HSEsol gives Cd5MgSi6P12 in #7 a computed band gap of 2.3 eV.
DFT-r2SCAN gives RuSc3C4 in #71 (NSP calculation) a volume of 12 Å³ per atom. Experiment gives RuSc3C4 (Immm) a volume of 11.51 Å³/atom (293 K, diffraction).
Boltzmann equation in PET-MAD, on a structure that the potential relaxed and DFT didn't gives MgKAs in #129 (temperature: 300) a share of the lattice thermal conductivity that is tunnelling between modes at 300 K by the Boltzmann equation in a learned potential of 1.95 %, a share of the heat-carrying phonons' scattering that is by four-phonon collisions at 300 K by the Boltzmann equation in a learned potential of 12.6 %, a free path beyond which half of the heat is carried at 300 K by the Boltzmann equation in a learned potential of 22.3 nm, a lattice thermal conductivity along a at 300 K by the Boltzmann equation in a learned potential of 5.44 W/(m K), a lattice thermal conductivity along b at 300 K by the Boltzmann equation in a learned potential of 5.44 W/(m K) and a lattice thermal conductivity along c at 300 K by the Boltzmann equation in a learned potential of 1.73 W/(m K).
DFT-r2SCAN predicts that the (210) surface of Rb6CaF8 in Fm-3m has a surface energy of 0.4 J/m².
DFT-HSE06 gives La10PbS16 in #81 (carriers: electrons) a least vertical distance from the electrons' band to the next, near its edge, in HSE06, up to 5 eV of 0.21 eV.
DFT-r2SCAN gives ordered Zr0.25Ti0.75N in #65 a formation energy of -1.9 eV per atom.
r²SCAN+rVV10 gives BiY2SbTe2 in #129 a magnetic moment of 0.0 μB per atom.
DFT-r2SCAN predicts that MgY3As3Te in #217 has a shear modulus of 46 GPa and a Young's modulus of 114 GPa.
DFT-PBEsol predicts that Ta4O in #139 has a bulk modulus of 237 GPa.
HSE06 with spin-orbit coupling where it matters, at 300 K predicts that In3AsS3 in #8 has a density-of-states mass of the electrons in HSE06 of 0.16 mₑ.
DFT-r2SCAN predicts that InIr2Sb in #187 has a formation energy of -0.2 eV per atom.
DFT-r2SCAN gives Pd7PmH2 in #225 (remark: 4f moments left out) a magnetic moment of 0.0 μB per atom.
DFT-r2SCAN predicts that GaTi3N2 in P63/mmc has a density of 5.68 g/cm³, an energy above competing phases of 21 meV/atom, a cohesive energy of 5.93 eV/atom and a states at Fermi level of 0.58 per eV per atom.
DFT-r2SCAN predicts that ordered Ga0.6Al1.4Se3 in #9 has a bulk modulus of 35 GPa.
r²SCAN+rVV10 predicts that Sn2Pb2O7 in #227 has a spin polarisation of the current, negative for the minority spin of 0.00 %, a root-mean-square Fermi velocity of 0.87 10⁵ m/s, a lowest plasma frequency of any direction of 0.35 eV, a resistivity times mean free path of 385.8 10⁻¹⁶ Ω m², a resistivity times mean free path, along the best axis of 385.8 10⁻¹⁶ Ω m² and a resistivity times mean free path, along the worst axis of 385.8 10⁻¹⁶ Ω m².
DFT-PBEsol predicts that ReHf2B2(211) in #127 has a surface energy of 3.3 J/m².
DFT-r2SCAN gives PtSr2 in #140 a computed band gap of 0.0 eV.
strained cells' stresses (r²SCAN) predicts that Zr2SrLi2N4 in #166 (temperature: 300, bands: hse06, carriers: electrons, doping: 19) has a longitudinal modulus, as AMSET was given it of 310 GPa.
DFT-r2SCAN gives AlAgK2Sb2 in #72 a formation energy of -0.5 eV per atom.
PBEsol, for the best-conducting or the mean polarisation predicts that Mo2W2TlNa2O12 in #134 (wavelength: 555, thickness: 200) has an energy of the lowest plasmon for the best-conducting or the mean polarisation of 1.89 eV.
DFT-r2SCAN gives Al2MgSiAs4 in #121 (temperature: 300) a lattice thermal conductivity along c at 300 K by the Boltzmann equation in r2SCAN of 37.38 W/(m K).
DFT-HSE06 gives ordered Cs0.75Rb1.25SHI in #160 a computed least direct gap of 4.60 eV and a computed band gap with spin-orbit coupling of 4.44 eV.
r²SCAN+rVV10 predicts that ScAgTe2 in #166 has a formation energy of -0.9 eV per atom.
DFT-r2SCAN predicts that HfLu3N4 in #221 has a formation energy of -2.0 eV per atom.